Computed values

Q: What does AM05 give for the Ru-Ni-Al compound RuNiAl₄ (space group R3̄m) (ε_biax = +3% in the (101̄0) plane, all other strains zero)?
A: The near-Fermi-level density of states (DOS, window half-width ≈ 0.2 eV) is 0.559 states/eV per atom.

Q: What does GGA-PBEsol give for ordered ZrSn₀.₅Si₀.₅O₄ (space group I4̄m2) (-1% equibiaxial strain in (001))?
A: The reciprocal of the direction-averaged inverse hole effective mass is 2.721 m0.

Q: What does GGA-PBE give for the Ba-Al compound BaAl₄ (space group I4/mmm) (ε_biax = -4.5% in the (100) plane, all other strains zero)?
A: The calculated band-gap energy is 0.00 eV.

Q: What does PBE+D3(BJ) give for In₃Sb₃SeTe₈ (space group Cm) (+0.8% equibiaxial strain in (001))?
A: The E_strain is 0.737 meV/atom and the mean in-plane stress (negative in compression) is 0.480 GPa.

Task: estimate the GGA-PBE result for ZrCo6Ge6 (space group P6/mmm).
Answer: average volume per atom 13.3 Å^3/atom
In the lab, it shows a volume of 13.32 Å³/atom (diffraction).

Task: estimate the PBE+D3 result for the potassium sodium silver iodide KNaAgI₃ (space group Pmm2) (remark: doubtful; without LO-TO splitting).
Answer: highest optical phonon frequency at Γ 311 cm-1

Q: What does LDA give for ordered Hf₀.₅Ti₀.₅Si (space group P2₁/m) (+2% axial strain in the [010] direction)?
A: The lattice parameter a is 5.055 Å, the lattice parameter b is 3.733 Å, the unit cell dimension c is 6.573 Å, the density ρ is 7.566 g cm⁻³, the nearest-neighbor distance averaged over all atoms is 2.517 Å and the distance from hafnium to the closest atom in its first coordination shell is 2.614 Å.

Q: What does SevenNet-l3i5 (machine-learned potential) give for Zr₃SiO₈ (space group P4̄3m)?
A: The ΔEf is -3.17 eV/atom.

Q: What does MACE-MPA-0+D3(BJ) (machine-learned potential) give for the aluminum nitride AlN (under +2.4% shear between [0001] and [11̄00])?
A: The E_strain is 1.989 meV/atom and the shearing stress (τ) is 2.542 GPa.

Q: What does GGA-PBEsol give for Rb2Pd3Se4 (space group Fddd) (+1% uniaxial strain along [010])?
A: The longest center-to-vertex distance in the Rb coordination polyhedron is 4.215 Å and the average lateral strain is -0.327 %.

Task: estimate the LDA result for ordered AlSb₀.₅As₀.₅ (space group P4̄m2).
Answer: C13 48.34 GPa, C33 95.58 GPa, C44 45.10 GPa, Poisson's ratio (Voigt–Reuss–Hill average) 0.269, empirical Vickers hardness estimate 5.305 GPa and longitudinal wave speed cL in a polycrystal 5.231 km s⁻¹

Task: estimate the mBJ result for ordered Hg₀.₅Zn₀.₅Se₀.₅Te₀.₅ (space group P3m1).
Answer: reciprocal of the direction-averaged inverse hole effective mass 0.217 m0

Task: estimate the PBE+D3(BJ) result for ordered WS₁.₂₅Se₀.₇₅ (space group Cm) (25% unlike-species pairs, Cm ordering).
Answer: average volume per atom 18.3 Å^3/atom

Q: What does revPBE give for Mg2CdZn3O6 (space group Cm)?
A: The electron effective mass m* is 0.22 m0.

Task: estimate the GGA-PBE result for ordered Ga₀.₅Al₀.₅Sb (space group Pmc2₁).
Answer: bulk elastic modulus 47 GPa

Task: estimate the LDA result for CdCs₂Se₂O₆ (space group R3̄m) (+0.75% equibiaxial strain in (101̄0)).
Answer: lattice strain perpendicular to the (101̄0) planes -0.586 %

Task: estimate the MACE-MPA-0 (machine-learned potential) result for the In-Cu compound In₂Cu (space group Fm3̄m) (20 GPa, relaxed from I4/mmm).
Answer: ΔH relative to Fm3̄m 0.00 meV/atom

Q: What does GGA-PBE give for the calcium copper oxide CaCu₂O₂ (space group I4₁/amd)?
A: The lattice parameter a is 5.351 Å, the unit cell dimension c is 9.530 Å, the density ρ is 4.848 g cm⁻³, the nearest-neighbor distance averaged over all atoms is 1.945 Å, the distance from copper to the closest atom in its first coordination shell is 1.862 Å and the longest center-to-vertex distance in the Cu coordination polyhedron is 1.862 Å.

Task: estimate the GGA-PBE result for a sheet of tantalum sulfide TaS₂ (both in-plane lattice constants changed by +2%).
Answer: vacuum work function 5.08 eV

Q: What does GGA-PBE give for Cd₂AsI (space group P6̄m2)?
A: The near-Fermi-level density of states (DOS, window half-width ≈ 0.2 eV) is 0.226 states/eV per atom and the average electron speed at the Fermi level is 4.746 10⁵ m/s.

Q: What does WC give for ordered Si₂.₂₅Ge₀.₇₅N₄ (space group P1) (remark: doubtful)?
A: The reciprocal of the direction-averaged inverse hole effective mass is 1.488 m0.

Q: What does r²SCAN give for ordered Ta₀.₅Nb₀.₅N (space group P6̄m2) (under 6 GPa pressure)?
A: The near-Fermi-level density of states (DOS, window half-width ≈ 0.2 eV) is 0.047 states/eV per atom.

Task: estimate the GGA-PBE result for the titanium tungsten oxide TiWO₅ (space group Amm2) (+3% axial strain in the [001] direction).
Answer: near-Fermi-level density of states (DOS, window half-width ≈ 0.2 eV) 0.079 states/eV per atom, E_strain 6.590 meV/atom and applied uniaxial stress (σ > 0 for tension) 5.031 GPa

Q: What does r2SCAN+D3(BJ) give for ordered SnS₀.₅Se₁.₅ (space group P3m1)?
A: The density ρ is 5.747 g cm⁻³, the nearest-neighbor distance averaged over all atoms is 2.724 Å, the lattice parameter a is 3.732 Å, the unit cell dimension c is 12.13 Å and the average Sn-site bond length (6 nearest neighbors) is 2.732 Å.

Task: estimate the GGA-PBE result for the Pt-Ni compound Pt₃Ni₄ (space group Cm) (ferromagnetically ordered).
Answer: lattice parameter a 8.356 Å, lattice parameter b 3.752 Å, unit cell dimension c 5.913 Å, density ρ 14.85 g cm⁻³, nearest-neighbor distance averaged over all atoms 2.569 Å and conventional unit cell angle β 98.21 °

Q: What does rVV10 give for the molybdenum platinum sulfide MoPtS₄ (space group C2/m)?
A: The near-Fermi-level density of states (DOS, window half-width ≈ 0.2 eV) is 0.558 states/eV per atom.

Task: estimate the PET-MAD-S 1.6+D3(BJ) (machine-learned potential) result for the barium titanium tin oxide Ba₂TiSnO₆ (space group P4/mmm) (-1.5% equibiaxial strain in (110)).
Answer: E_strain 6.961 meV/atom and mean in-plane stress (negative in compression) -5.726 GPa

Q: What does LDA give for the zinc tin oxide ZnSnO₂ (space group Imma)?
A: The calculated lowest direct band-gap energy E_dir is 1.844 eV.

Task: estimate the WC result for FeCoPtNi (space group Pmmm) (at 6 GPa).
Answer: net spin moment 1.37 μB per atom
In the lab, Fe0.25Co0.25Ni0.25Pt0.25 (alloy, Fm-3m) at ambient pressure shows a saturation moment per atom of 1.456 μB (50 K, isothermal magnetization curve).

Q: What does GGA-PBEsol give for MoSi2-type CuHf₂ (space group I4/mmm) (+2.4% axial strain in the [001] direction)?
A: The lowest zone-center optical phonon frequency (negative if imaginary) is 123.0 cm-1.

Q: What does revPBE give for the hafnium titanium molybdenum silicide Hf₂TiMoSi₄ (space group Pm)?
A: The near-Fermi-level density of states (DOS, window half-width ≈ 0.2 eV) is 0.523 states/eV per atom.

Q: What does GGA-PBEsol give for ordered W₀.₂₅Mo₀.₇₅ (space group Cmmm) (uniaxial [010] strain of -4.5%, laterally clamped)?
A: The calculated band-gap energy is 0.00 eV.